PET-MAD-S 1.6 (machine-learned potential) predicts that strontium nitride bromide (R-3m) has a volume per atom of 24.6 Å^3/atom. In experiments on Sr2NBr (R-3m), the volume is 24.37 Å³/atom (diffraction). GFN1-xTB (tight binding) gives Ge1 Si1 (Pmm2) (remark: without LO-TO splitting) a top zone-centre optical mode of 429 1/cm. Experimentally, Si0.5Ge0.5 (diamond-type random alloy, Fd-3m) has a highest zone-centre phonon of 490 cm⁻¹ (film, 300 K, Raman scattering). HSE06@PBE predicts that Ge1 Mg2 N4 Si1 (Pc) ((010) in-plane biaxial strain of +1.5%) has a calculated E<sub>g</sub> (direct) of 4.864 eV. PET-OMAD-S+D3(BJ) (machine-learned potential) predicts that BiSb7Te12 (R3m) (+2% biaxial strain in the (0001) plane, other dimensions held) has an energy relative to the unstrained structure of 7.107 meV/atom and a direction-averaged in-plane stress σ<sub>ip</sub> (positive for tension) of 1.785 GPa.